{"formula": "Sc4SbS3", "sg": "P63/mmc, no. 194", "xc": "DFT (r2SCAN)", "ΔEf [eV/atom]": -1.8}
{"formula": "MgNb2O6", "sg": "P42/mnm", "case": "no spin", "observed": "MgNb2O6 (Pbcn): formation enthalpy = -2576 kJ/mol (powder, DSC heat of reaction of MgO with Nb2O5)", "xc": "r2SCAN+rVV10", "ΔEf [eV/atom]": -3.0}
{"formula": "HT-clinoenstatite magnesium metasilicate", "observed": "MgSiO3 (I): formation enthalpy = -1548.9 kJ/mol, or -3.2107 eV/atom (298.15 K, HF solution calorimetry)", "xc": "DFT (r2SCAN)", "ΔEf [eV/atom]": -3.1}
{"formula": "Mg2Ag5Ga3", "sg": "C2/c, no. 15", "xc": "DFT (r2SCAN)", "ΔEf [eV/atom]": -0.1}